DFT results

* LiMoSiO4 (Pnma): r2SCAN+U volume 10.7 Å³/atom
* Ba3Fe4O13RbSrTa (P63mc, no. 186): DFT (r2SCAN) volume 15.2 Å³/atom
* Co5ScSi2 (P4/mmm, no. 123): DFT (PBEsol) volume 11.2 Å³/atom
* Ba5Pb2Te4 (R-3m): DFT (r2SCAN) volume 42.3 Å³/atom
* In2SnO4 (Pbca): r2SCAN+rVV10 volume 14.7 Å³/atom
* FeHg2LiTe4 (I-42m, no. 121): r2SCAN+rVV10 volume 31.6 Å³/atom
* Hf2N4Si (P21/c, no. 14): DFT (r2SCAN) volume 10.9 Å³/atom
* CsTaS4 (Cm): DFT (r2SCAN) volume 39.7 Å³/atom
* ordered ReBr0.5Cl3.5 (P2/c, no. 13): r2SCAN+rVV10 volume 24.4 Å³/atom
* CuF8W (P-1, no. 2): r2SCAN+rVV10 volume 12.9 Å³/atom
* O3ScTl3 (C2/m, no. 12): DFT (r2SCAN) volume 21.4 Å³/atom
* CuSn2Bi3 (P-3m1): r2SCAN+rVV10 volume 31.6 Å³/atom
* CuLa3O5 (P21/m, no. 11): DFT (r2SCAN) volume 16.9 Å³/atom
* Cd5Te4Se (P3m1): r2SCAN+rVV10 volume 33.3 Å³/atom
* AlHTe (I212121): r2SCAN+rVV10 volume 24.2 Å³/atom
* Bi2O6ZnZr (P21/c, no. 14): r2SCAN+rVV10 volume 14.2 Å³/atom
* Fe4GeO8 (R3m, no. 160): r2SCAN+U volume 19.2 Å³/atom
* LiMnRhO4 (P4122): hybrid DFT (HSE06) volume 10.1 Å³/atom
* NaNiO4Os (Pmc21, no. 26): r2SCAN+U volume 10.6 Å³/atom
* MoO7V2 (P-1, no. 2): r2SCAN+U+rVV10 volume 10.5 Å³/atom
* Bi5CsFe6O17 (C2, no. 5): r2SCAN+rVV10 volume 16.3 Å³/atom
* LaCrGa3 (Pm-3m): SCAN volume 20.4 Å³/atom
* nitratine (NNaO3) (R-3c, no. 167): DFT (r2SCAN) volume 12.2 Å³/atom [measured: volume 12.69 Å³/atom (diffraction)]
* BaNiFe10TcO19 (P63mc): DFT (r2SCAN) volume 10.8 Å³/atom